Within DFT-r2SCAN, In2GaAlP4 in Cm is found to have a calculated band-gap energy of 1.66 eV. Experiment gives Al0.25Ga0.25In0.5P (alloy, F-43m) a band gap of 2.25 eV (disordered alloy, at direct-indirect crossover composition).
zinc-blende GaAs in F-43m was studied in PBE+D2, where its calculated band-gap energy equals 0.63 eV. Experiment gives GaAs (F-43m) a band gap of 1.43 eV (sphalerite, at Γ).
scheelite SrWO$_4$ (-4.5% biaxial strain parallel to (001)) was studied in SCAN, where its calculated band-gap energy equals 5.00 eV.
CdZnTe$_2$ in Pmn2$_1$ (+2% biaxial strain parallel to (001)) was studied in HSE06@PBE, where its calculated band-gap energy equals 1.56 eV.
Sr$_2$ScNbO$_6$ in Amm2 (-3% biaxial strain parallel to (010)) was studied in WC, where its calculated band-gap energy equals 0.91 eV.
Within DFT-r2SCAN, Ca$_2$OsH$_6$ in Fm$\bar{3}$m is found to have a calculated band-gap energy of 3.14 eV.
Within DFT-PBEsol, fluorite-type NiSi$_2$ (strained +3.6% in shear between [001] and [110]) is found to have a calculated band-gap energy of 0.00 eV.
Within WC, GaAlO$_3$ in R3c is found to have a calculated band-gap energy of 3.87 eV. Experiment gives GaAlO3 (alloy, R-3c) a band gap of 6.45 eV (film, XPS energy-loss onset).
Within B3LYP, SiS$_2$ in P2$_1$/c is found to have a calculated band-gap energy of 4.44 eV.
Within vdW-DF-cx+U, Gd$_2$Au$_2$GaP in P$\bar{6}$m2 is found to have a calculated band-gap energy of 0.00 eV.
MoVTe$_4$ in P$\bar{6}$m2 was studied in DFT-r2SCAN, where its calculated band-gap energy equals 0.16 eV.
Within HSE06@PBE, MgZnIn$_4$O$_8$ in F$\bar{4}$3m is found to have a calculated band-gap energy of 3.14 eV.
Ge2SbPO in Cm (-2.25% biaxial strain in the (100) plane, other dimensions held) was studied in DFT-HSE06, where its calculated band-gap energy equals 0.00 eV.
α-GaN was studied in GW (G₀W₀@PBE), where its calculated band-gap energy equals 2.83 eV. Measurements on it find a band gap of 3.39 eV (bulk).
Zr$_3$TiO$_8$ in Amm2 was studied in DFT-PBEsol, where its calculated band-gap energy equals 2.73 eV.
Within GW (G₀W₀@LDA), diamond (C) is found to have a calculated band-gap energy of 5.65 eV. As measured, it has a band gap of 5.47 eV (diamond, 300 K).
TaMo$_6$ in Fmmm (uniaxial strain ε = +3% along [010]) was studied in DFT-PBE, where its calculated band-gap energy equals 0.00 eV.
Ba$_2$SnPbO$_6$ in P4/mmm was studied in LAK (remark: doubtful: so small a gap may close between the k-points), where its calculated band-gap energy equals 0.08 eV.
Within DFT-PBEsol, a two-dimensional crystal of Ge$_2$PBr (ε$_{biax}$ = -1% in plane) is found to have a calculated band-gap energy of 1.04 eV.
Within DFT-PBEsol, Ta$_2$O$_5$ in I4/mmm (at 10 gigapascals) is found to have a calculated band-gap energy of 1.79 eV. In the lab, Ta2O5 (phase not stated) shows a band gap of 4.0 eV (n-type).
CsRbIn$_2$Cl$_6$ in F$\bar{4}$3m was studied in HSE06@PBE, where its calculated band-gap energy equals 2.11 eV.
CaSn$_2$ZnO$_4$ in P4mm was studied in optB88-vdW, where its calculated band-gap energy equals 1.50 eV.
Within r²SCANh, CdZnSSe in Pmm2 (-1.6% uniaxial strain along [001]) is found to have a calculated band-gap energy of 2.00 eV. Experiment gives Cd0.5Zn0.5S0.5Se0.5 (wurtzite, P63mc) a band gap of 2.43 eV (film, 300 K, optical transmission).
SrBeTiPb$_2$ in P4/nmm was studied in DFT-PBEsol, where its calculated band-gap energy equals 0.00 eV.